{"compound": "ordered KBr0.75Cl0.25", "space_group": "Pm-3m, no. 221", "method": "GGA-PBE", "hole eff. mass (directional harmonic avg.) [m_0]": 1.465, "mixing enthalpy with respect to Fm-3m KCl and Fm-3m KBr [meV per atom]": 6.509}
{"compound": "CSi3", "space_group": "P3m1, no. 156", "method": "GGA-PBEsol", "mass per unit volume [g cm⁻³]": 2.789, "avg. NN distance r_NN [Å]": 2.046, "a [Å]": 3.339, "unit-cell edge length c [Å]": 11.87, "average of the 4 shortest interatomic distances from the C site [Å]": 1.982}
{"compound": "hexagonal lithium peroxide", "space_group": "P6_3/mmc, no. 194", "system": "+3% biaxial strain in the (11-20) plane, other dimensions held", "method": "PET-OMat-S (machine-learned potential)", "ΔE vs. the undeformed cell [meV per atom]": 7.530, "average in-plane stress (tensile positive) [GPa]": 4.511}
{"compound": "Ru-Ir compound RuIr", "space_group": "P4/mmm, no. 123", "method": "GGA-PBE", "calculated electronic band gap [eV]": 0.00}
{"compound": "half-Heusler lithium magnesium nitride", "method": "PET-OMat-S (machine-learned potential)", "atomic volume [Å³/atom]": 10.5}
{"compound": "zinc blende cadmium sulfide", "space_group": "F-43m, no. 216", "system": "at 1 GPa", "lab value": "CdS (F-43m) at ambient pressure: volume 24.81 Å³/atom (diffraction)", "method": "PET-MAD-S 1.6 (machine-learned potential)", "atomic volume [Å³/atom]": 25.0}
{"compound": "F2Pb", "space_group": "Fm-3m, no. 225", "lab value": "volume 17.46 Å³/atom (diffraction)", "method": "DFT-LDA", "atomic volume [Å³/atom]": 16.3}
{"compound": "cubic ceria", "system": "-0.75% biaxial strain in the (001) plane", "lab value": "unstrained CeO2 (fluorite, Fm-3m): smallest direct gap 3.37 eV (powder, diffuse reflectance)", "method": "HSEsol", "calculated smallest direct gap [eV]": 3.692}
{"compound": "ordered In0.5Al0.5P", "space_group": "P3m1, no. 156", "method": "GGA-PBEsol", "C13 [GPa]": 40.70, "C33 [GPa]": 153.1, "C44 [GPa]": 30.24, "VRH Poisson's ratio": 0.290, "theoretical Vickers hardness (H_v, empirical model) [GPa]": 5.584, "longitudinal wave speed c_L in a polycrystal [km s⁻¹]": 5.802}
{"compound": "NbAs (niobium arsenide)", "space_group": "I4_1md, no. 109", "system": "at 5 GPa", "lab value": "NbAs (tetragonal, I41md): bulk modulus 179.6 GPa (powder, 300 K, high-pressure XRD)", "method": "GGA-PBEsol", "bulk modulus K [GPa]": 199}
{"compound": "ZrTi2C3 (zirconium titanium carbide)", "space_group": "Immm, no. 71", "method": "GGA-PBEsol", "density of states within about 0.2 eV of the Fermi energy [states/eV per atom]": 0.154, "Voigt–Reuss–Hill shear modulus [GPa]": 172.1, "VRH-averaged elastic modulus E [GPa]": 419.9, "VRH Poisson's ratio": 0.220, "longitudinal wave speed c_L in a polycrystal [km s⁻¹]": 9.206, "polycrystalline transverse sound velocity [km s⁻¹]": 5.513}
{"compound": "half-Heusler TiNiGe", "space_group": "F-43m", "method": "SCAN", "conduction-band effective mass [m_0]": 0.88}
{"compound": "zinc blende indium phosphide", "space_group": "F-43m, no. 216", "system": "-0.5% biaxial strain in the (001) plane", "lab value": "unstrained InP (zinc blende, F-43m): band gap 1.34 eV (300 K)", "method": "GGA-PBEsol", "calculated smallest direct gap [eV]": 0.565}
{"compound": "defect chalcopyrite mercury thiogallate", "lab value": "a = 5.507, c = 10.23 Å (tetragonal), density 5 g/cm³ (defect chalcopyrite)", "method": "GGA-PBEsol", "a [Å]": 5.511, "unit-cell edge length c [Å]": 10.23, "mass per unit volume [g cm⁻³]": 5.005, "avg. NN distance r_NN [Å]": 2.322, "average nearest-neighbor distance around Ga (CN = 4) [Å]": 2.287}
{"compound": "NbTi3N4", "space_group": "Cmmm", "method": "r²SCAN", "bulk modulus K [GPa]": 303}
{"compound": "2H-zinc selenide", "lab value": "ZnSe (F-43m): formation enthalpy -163 kJ/mol (298 K)", "method": "DFT-LDA", "E_f [eV/atom]": -0.67}
{"compound": "NaLi7Se4", "space_group": "P-43m", "method": "GGA-PBEsol", "E_f [eV/atom]": -1.20}
{"compound": "ordered Mg0.25Cd0.75O", "space_group": "Pm-3m, no. 221", "method": "PET-OMAD-S (machine-learned potential)", "atomic volume [Å³/atom]": 12.3}
{"compound": "AlBAs2", "space_group": "P-4m2, no. 115", "system": "-0.5% uniaxial strain along [100]", "method": "PBE+D3(BJ)", "calculated electronic band gap [eV]": 0.60}
{"compound": "Al3BN4", "space_group": "P-43m, no. 215", "method": "GGA-PBE", "Voigt–Reuss–Hill shear modulus [GPa]": 145.5, "VRH-averaged elastic modulus E [GPa]": 358.5, "maximum zone-centre phonon frequency ω_max of the modelled cell [cm⁻¹]": 752.4, "mixing enthalpy with respect to F-43m BN and F-43m AlN [meV per atom]": 216.8, "VRH Poisson's ratio": 0.232, "theoretical Vickers hardness (H_v, empirical model) [GPa]": 21.97}
{"compound": "A15 trivanadium silicide", "space_group": "Pm-3n, no. 223", "system": "at 9 GPa", "method": "r²SCAN", "density of states within about 0.2 eV of the Fermi energy [states/eV per atom]": 1.393}
{"compound": "L12 Zn3Nb", "method": "GGA-PBEsol", "bulk modulus K [GPa]": 139}
{"compound": "RuZr3N4", "space_group": "I4/mmm", "system": "on the lattice of HfZr3N4", "method": "GGA-PBEsol", "density of states within about 0.2 eV of the Fermi energy [states/eV per atom]": 0.437}
{"compound": "Zr-Ag compound ZrAg", "space_group": "P4/nmm, no. 129", "system": "on the lattice of TiAg", "method": "r²SCAN", "density of states within about 0.2 eV of the Fermi energy [states/eV per atom]": 0.518, "mean magnitude of the group velocity on the Fermi surface [10⁵ m/s]": 4.344}
{"compound": "AlMo", "space_group": "Cmmm", "method": "GGA-PBEsol", "density of states within about 0.2 eV of the Fermi energy [states/eV per atom]": 0.555, "mean magnitude of the group velocity on the Fermi surface [10⁵ m/s]": 6.303, "intraband plasma frequency ω_p (isotropic average) [eV]": 7.024, "direction-averaged resistivity scaling figure of merit (ρ_0λ) [10⁻¹⁶ Ω m²]": 7.402}
{"compound": "cubic barium stannate", "space_group": "Pm-3m, no. 221", "system": "at 20 GPa", "method": "GGA-PBEsol", "remark": "doubtful", "hole eff. mass (directional harmonic avg.) [m_0]": 0.903}
{"compound": "rock salt calcium selenide", "space_group": "Fm-3m, no. 225", "system": "+2% biaxial strain in the (001) plane", "method": "PBE+D3", "atomic volume [Å³/atom]": 26.8}
{"compound": "C", "space_group": "Fd-3m", "system": "at 3 GPa", "lab value": "C (diamond, Fd-3m) at ambient pressure: band gap 5.4 eV (0 K)", "method": "PBE+D3(BJ)", "calculated electronic band gap [eV]": 4.54}
{"compound": "cubic boron nitride", "system": "-2% biaxial strain in the (001) plane", "lab value": "BN (hexagonal (layered), P63/mmc): smallest direct gap 6.42 eV (film, 300 K, photocurrent excitation spectroscopy)", "method": "non-SCC DFTB (tight binding)", "calculated smallest direct gap [eV]": 9.000}
{"compound": "matlockite-type BaFI", "space_group": "P4/nmm", "lab value": "volume 28.74 Å³/atom (diffraction)", "method": "GGA-PBE", "atomic volume [Å³/atom]": 30.2}
{"compound": "RbS2 (rubidium sulfide)", "space_group": "I4/mmm, no. 139", "method": "revPBE", "density of states within about 0.2 eV of the Fermi energy [states/eV per atom]": 1.127, "mean magnitude of the group velocity on the Fermi surface [10⁵ m/s]": 2.441}
{"compound": "marcasite iron disulfide", "system": "at 10 GPa", "lab value": "FeS2 (Pnnm) at ambient pressure: highest zone-centre phonon 455 cm⁻¹ (Raman scattering)", "method": "GGA-PBEsol", "remark": "without LO-TO splitting", "highest phonon wavenumber at q = 0 (without LO–TO splitting) [cm⁻¹]": 517}